Simulation summary

According to r²SCAN0, BaMn2Sb2 (I4/mmm) has a computed minimum direct band gap of 1.95 eV. Experimentally, BaMn2Sb2 (I4/mmm) has a band gap of 0.41 eV (tetragonal ThCr2Si2-type, four-probe electrical resistivity).
According to AM05, orthorhombic perovskite SrHfO3 (Pnma) has an a-axis lattice constant of 5.789 angstrom, a lattice constant b of 8.142 angstrom and a c-axis lattice parameter of 5.748 angstrom. In experiments on it, a = 4.069 Å (perovskite, on the paper's own axes).
According to r²SCANh, half-Heusler TiCoSb (F-43m) has a single-crystal elastic constant C33 of 305 GPa, a single-crystal elastic constant C44 of 78.5 GPa and a single-crystal elastic constant C66 of 78.5 GPa.
According to MACE-MPA-0 (a learned potential that was trained on PBE), at its own relaxed structure and not DFT's, lawrencite (FeCl2) has an average volume per atom of 24 Å³/atom. Measurements on FeCl2 (R-3m) find a volume of 21.91 Å³/atom (diffraction).
At the r2SCAN level, monazite-(Nd) (NdPO4) (remark: of the electrons alone, at long wavelengths) shows a Δn of 0.0690.
According to AFQMC, under hydrostatic pressure, B1 MgS (based on the r2SCAN crystal structure) (remark: in a supercell of 8 atoms, carried to the infinite crystal by the RPA) has a bulk modulus K of 82 GPa. In experiments on it, the bulk modulus is 78.9 GPa.
At the r2SCAN level, cubic perovskite KMnF3 (Pm-3m) shows a single-crystal elastic constant C33 of 126 GPa, a single-crystal elastic constant C44 of 25.1 GPa and a single-crystal elastic constant C66 of 25.1 GPa. As measured, it has a C44 of 25.6 GPa (cubic, single crystal, Brillouin scattering).
At the BEEF-vdW level, FeOCl (Pmmn) shows a single-crystal elastic constant C33 of 27.7 GPa, a single-crystal elastic constant C44 of 8.9 GPa and a single-crystal elastic constant C66 of 45.3 GPa.
At the r²SCANh level, Cs2Sb (Pnma) shows an a-axis lattice constant of 16.383 angstrom, a lattice constant b of 6.449 angstrom and a c-axis lattice parameter of 11.213 angstrom. Measurements on Cs2Sb (Pnma) find a = 15.985, b = 6.319, c = 10.995 Å (diffraction, on the paper's own axes).
At the B3LYP level, CsTmCdTe3 (Cmcm) (remark: 4f levels left out) shows a computed electronic band gap of 2.7 eV. In experiments on it, the band gap is 2.01 eV (orthorhombic).
At the HSE06 level, delta-TiN shows an a-axis lattice constant of 4.207 angstrom. In the lab, TiN (Fm-3m) shows a = 4.24 Å (cubic, 298 K).
At the HSE06+D3 level, PbVO2(SeO3)F (Pbca) shows a computed electronic band gap of 4.1 eV. Experiment gives PbVO2(SeO3)F (orthorhombic) a band gap of 2.69 eV.
According to MS2, tetragonal CsAuCl3 perovskite (I4/mmm) has an a-axis lattice constant of 7.474 angstrom and a c-axis lattice parameter of 11.012 angstrom. In the lab, CsAuCl3 (I4/mmm) shows a = 7.49, c = 10.87 Å (tetragonal perovskite superlattice).
According to HSEsol, Sr2ZnSn2OS6 (P-421m) has a computed minimum direct band gap of 3.16 eV. Experiment gives Sr2ZnSn2OS6 (P-421m) a band gap of 3.52 eV (tetragonal).
At the DD-r²SCANH with spin-orbit coupling level, CsYCdSe3 (Cmcm) (on the r2SCAN+rVV10 structure) shows a computed electronic band gap of 3.7 eV. When CsYCdSe3 (Cmcm) is measured, the optical gap is 2.54 eV (for light along the 11.1 Å axis, at an unstated temperature, by optical absorption, on a single crystal).
According to r²SCAN with independent particles and r²SCAN's gap, Gd2CuO4 (I4/mmm) (based on the r2SCAN crystal structure) has a high-frequency dielectric constant of 7.40. As measured, Gd2CuO4 (I4/mmm) has an electronic permittivity of 5.9 (single crystal, in the basal plane, 300 K, infrared reflectance).